| Formula | Symmetry | System | measured | Method | Remark | Maximum zone-center phonon frequency (no LO-TO splitting) [cm^-1] |
|---|---|---|---|---|---|---|
| strontium hexafluorogermanate | R-3m, No. 166 | - | - | LDA+U | without LO-TO splitting | 624 |
| BaAl$_2$SiSn | P3m1, No. 156 | - | - | PET-OMAD-S (machine-learned potential) | without LO-TO splitting | 305 |
| LaBiO$_2$Se | P2$_1$/m, No. 11 | - | - | MACE-MPA-0 (machine-learned potential) | without LO-TO splitting | 392 |
| gadolinium niobate | I4$_1$/amd, No. 141 | using the GdVO$_4$ cell parameters | - | PBE0 | without LO-TO splitting | 989 |
| GeSe2O6 | P21/c | -0.5% biaxial strain in the (100) plane | - | r²SCAN | without LO-TO splitting | 855 |
| CsHI2 | I4/mcm | - | - | sX-LDA | without LO-TO splitting | 724 |
| Mg2YAu2 | I4/mmm | - | - | LDA | without LO-TO splitting | 360 |
| barium bismuth oxyborate | C2/m, No. 12 | - | - | SevenNet-l3i5 (machine-learned potential) | without LO-TO splitting | 1204 |
| hafnium oxide | Pmn2$_1$, No. 31 | [100], [010] shear strain component = +2.25% | unstrained HfO2 (P21/c): highest zone-centre phonon = 773 cm⁻¹ (Raman scattering) | r²SCAN | without LO-TO splitting | 692 |
| Ta$_2$Ti$_2$GeSi | P4mm, No. 99 | - | - | r²SCAN | without LO-TO splitting | 419 |
| Ta2CoAl3 | R-3m | +0.5% uniaxial strain along [11-20] | - | EAM (force field) | doubtful: it relaxed to a cell whose proportions differ from the given one's by over 8%; without LO-TO splitting | 451 |
| tetragonal strontium molybdate | - | +4.5% equibiaxial strain in (100) | unstrained SrMoO4 (I41/a): highest zone-centre phonon = 887 cm⁻¹ (powder, Raman) | r²SCAN | without LO-TO splitting | 896 |
| CsK$_3$H$_4$ | I4/mmm, No. 139 | at a pressure of 1.5 GPa | - | r²SCAN | without LO-TO splitting | 785 |
| MgHf2Zr | P4mm | - | - | PET-MAD-S 1.6 (machine-learned potential) | without LO-TO splitting | 218 |
| In$_6$P$_5$As | P-4m2, No. 115 | - | - | PBEsol | without LO-TO splitting | 326 |
| LaPdZnSi2 | I-4m2 | on the lattice of LaPdZnGe2 | - | PBEsol | without LO-TO splitting | 343 |
| BaPdInAl | R3m | - | - | PBEsol | without LO-TO splitting | 270 |
| Ba$_2$PdAuP$_2$ | P-6m2, No. 187 | - | - | r²SCAN | without LO-TO splitting | 246 |
| In$_3$Ga$_2$P$_4$Sb | Cm, No. 8 | [100], [010] shear strain component = +2.25% | - | HSE06 | without LO-TO splitting | 360 |
| AgIn$_2$PSe$_2$ | I-4m2, No. 119 | -1% equibiaxial strain in (001) | - | r²SCAN | without LO-TO splitting | 319 |
| MgY$_3$N | Pm-3m, No. 221 | -1.5% equibiaxial strain in (001) | - | PBEsol | without LO-TO splitting | 381 |
| Ge3Si6C | Cm | -1.5% uniaxial strain along [001] | - | PBEsol | without LO-TO splitting | 644 |
| CaMgAgAuCd | C222$_1$, No. 20 | using the CaMgAgAuZn cell parameters | - | r²SCAN | without LO-TO splitting | 266 |
| YFBr$_2$ | P6$_3$/mmc, No. 194 | - | - | rVV10 | without LO-TO splitting | 341 |